As measured, SiO2 (P42/mnm) has an optical gap of 8.75 eV (single crystal, 290 K, optical absorption threshold). We ran HSE06 on hexagonal SiO2 (space group P6322) and found that its computed smallest direct gap is 7.227 eV.
We ran HSE06@PBE on BC2N (space group Pmm2) and found that its computed smallest direct gap is 3.107 eV.
We ran PBEsol on tetragonal SrTi2GeO6 (space group P4/mmm) (at 6 GPa) and found that its computed smallest direct gap is 2.217 eV.
When fluorite RuO2 is calculated with LDA, the computed smallest direct gap is 1.051 eV.
In the lab, KCl (Fm-3m) shows a band gap of 8.4 eV (direct). When sylvite (KCl) is calculated with GW (G₀W₀@PBE), the computed smallest direct gap is 8.105 eV.
In the lab, unstrained CdTeMoO6 (tetragonal, P-421m) shows a band gap of 3.59 eV. We ran HSE06@PBE on tetragonal CdTeMoO6 (space group P-421m) (+2% biaxial strain in the (001) plane, other dimensions held) and found that its computed smallest direct gap is 4.828 eV.
We ran HSE06+D3(BJ) on antifluorite Mg2Pb (at 3 GPa) and found that its computed smallest direct gap is 1.068 eV.
Measurements on TiO2 (anatase, I41/amd) find a smallest direct gap of 3.5 eV. We ran PW91 on TiO2 (space group P6222) and found that its computed smallest direct gap is 3.509 eV.